First-principles data

compound  space group  case  method  remark  calculated bandgap energy [eV]  expt.
Ni2CuPb  I4/mmm, tetragonal  -  MS2  -  0.00  -
La2CoRhSi6  Amm2, orthorhombic  -  r2SCAN+rVV10  -  0.00  -
LiCa2AsO  P4/mmm, tetragonal  -  CAM-B3LYP  -  3.83  -
TaN  Pm-3m, cubic  -  MS0  -  0.00  TaN (ε, hexagonal, P-62m): band gap = 0 eV (a metal, no gap)
RbGdIn2I6  R3, rhombohedral  -  GGA-PBEsol  -  0.61  -
NaIn2GaI4  P2/m, monoclinic  uniaxially strained by +0.75% along [001]  HSE  -  1.86  -
rhombohedral perovskite BiAlO3  -  -  HSE  -  4.09  -
PtAu5  Cmmm  -3.6% biaxial strain in the (100) plane  HISS  -  0.00  -
Mg2Cd4S3Se3  P3m1, trigonal  (0001) biaxial strain, ε∥ = +2%, ε⊥ = 0  r2SCAN0  -  2.94  -
SiBr3  R-3, rhombohedral  P = 1 GPa  HSE06+D3  -  5.31  -
infinite-layer SrCuO2  -  [110] axis strained by +3.6%, remaining dimensions unchanged  HSE  -  0.00  unstrained SrCuO2 (phase not stated): optical gap = 1.8 eV (charge-transfer gap)
Ti4NiPd  Cmmm  -  HSE  -  0.00  -
L12 TaCo3  Pm-3m  +2.4% biaxial strain in the (111) plane, other dimensions held  HSE  -  0.00  -
CrB-type YSi  Cmcm  -1.6% uniaxial strain along [100]  DFT-LDA  -  0.00  unstrained YSi (Cmcm): band gap = 0 eV (metallic, no gap)
Na2HgSiS4  I-42m, tetragonal  uniaxially strained by -1.5% along [110]  r²SCAN  -  1.63  -
Cs2HgSe  Fm-3m  -  mBEEF  -  2.08  -
CH4  I-43m, cubic  P = 1.5 GPa  DD-r2SCANH  -  12.71  -
NaSr2AcTe2Se2  P2/m, monoclinic  uniaxially strained by +2% along [010]  HSE  -  2.07  -
Pb4ZnS5  I4, tetragonal  -  DD-PBE0  -  1.58  -
AgAu2Cu5  Cmmm, orthorhombic  -  SCAN  -  0.00  -
Cu3AsSe4  I-42m, tetragonal  +3% shear deformation between [110] and [001]  HSE  doubtful  0.36  unstrained Cu3AsSe4 (I-42m): band gap = 0.88 eV (298 K)
Mg3CdHgSeTe4  Cm, monoclinic  -  HSE  -  1.88  -
Si2CSn  Fmm2, orthorhombic  +2.4% isotropic strain within the (001) plane  GGA-PBEsol  -  0.00  -
BeHg3S2Se2  Fmm2, orthorhombic  +2% isotropic strain within the (001) plane  HSE  -  1.06  -
LiAgCu  P3m1  on the lattice of PdAgCu  HSEsol+SOC  -  0.00  -
NaAgMgSiTe4  I-4, tetragonal  -  GGA-PBEsol  -  1.49  -
Ir2ZnAl  Fm-3m, cubic  -  HSE  -  0.00  -
chalcopyrite ZnSnAs2  I-42d, tetragonal  -  HSE  -  0.70  band gap = 0.59 eV (single crystal)
CuCd2GaSe4  I-4  -1.2% biaxial strain in the (110) plane  DD-r2SCANH  -  1.26  -
HfRhPtSi  I-4m2  -  GGA-PBEsol  -  0.00  -
MgSiPAs  I2_12_12_1, orthorhombic  -  mBEEF  -  1.86  -
ZnInAsSe  R3m  -  r2SCAN+D4  -  0.61  -